{"compound": "GeNiSi", "space_group": "F-43m, no. 216", "method": "DFT (PBE)", "D(E) averaged from about 0.2 eV below to about 0.2 eV above EF [states/eV per atom]": 0.347, "average Fermi velocity [10⁵ m/s]": 7.632}
{"compound": "Si3CGe2", "space_group": "I-4m2, no. 119", "system": "(100) face, d_slab = 5.5 Å, hydrogen termination", "method": "DFT (PBEsol)", "E_vac − E_CBM [eV]": 3.68}
{"compound": "Cs5RbCl6", "space_group": "P-3m1, no. 164", "method": "r2SCAN meta-GGA", "electron effective mass [m_0]": 0.41}
{"compound": "face-centered cubic iridium", "system": "(001) face, 13.4 Å thick", "method": "DFT-LDA", "D(E) averaged from about 0.2 eV below to about 0.2 eV above EF [states/eV per atom]": 1.073}
{"compound": "GaAl3O6", "space_group": "R3, no. 146", "system": "Cl substituting for O (site 1 of 2), 1 in every 24 substituted", "method": "SevenNet-l3i5 (machine-learned potential)", "ΔE_sub [eV]": 5.48}
{"compound": "gallium(III) nitride (GaN)", "system": "(10-10) surface slab, thickness ≈ 8 Å, In substituted for the outermost Ga", "method": "PBE0@PBE", "E_vac − E_CBM [eV]": 3.99}
{"compound": "Ba4Zr2TiNbO12", "space_group": "I4/mmm, no. 139", "method": "SevenNet-0 (machine-learned potential)", "Hill shear modulus [GPa]": 82.33, "Young's modulus (Voigt–Reuss–Hill average) [GPa]": 208.5, "maximum phonon frequency at Γ (simulation cell) [cm⁻¹]": 694.5, "ΔE_mix vs. P4/mmm Ba2ZrTiO6 and P4/mmm Ba2ZrNbO6 [meV atom⁻¹]": -13.57}
{"compound": "bcc vanadium", "system": "substitutional Mn, 1 in every 32 substituted", "method": "DFT (PBE)", "unit-cell edge length a [Å]": 2.988, "average distance from the dopant site to its 8 nearest neighbors [Å]": 2.534, "change in cell volume per atom [%]": -0.814}
{"compound": "NbMoB4", "space_group": "Pmmm, no. 47", "system": "neutral Nb-on-Mo antisite defect, 24 atoms per supercell, pure elements as reference", "method": "DFT-LDA", "remark": "doubtful: it includes the strain energy of another functional's geometry", "formation energy E_f [eV]": -1.38}
{"compound": "Li", "space_group": "Fm-3m", "measured": "volume 21.35 Å³/atom (diffraction)", "method": "DFT (PBE)", "atomic volume [Å³ per atom]": 20.3}
{"compound": "HfTiC", "space_group": "R3m, no. 160", "system": "(11-20) face, 6.3 Å thick", "method": "DFT-LDA", "remark": "doubtful: it includes the strain energy of another functional's geometry", "surface energy [J m-2]": 3.13}
{"compound": "BaSrTiSnO6", "space_group": "I-4, no. 82", "method": "MACE-MPA-0+D3(BJ) (machine-learned potential)", "atomic volume [Å³ per atom]": 13.1}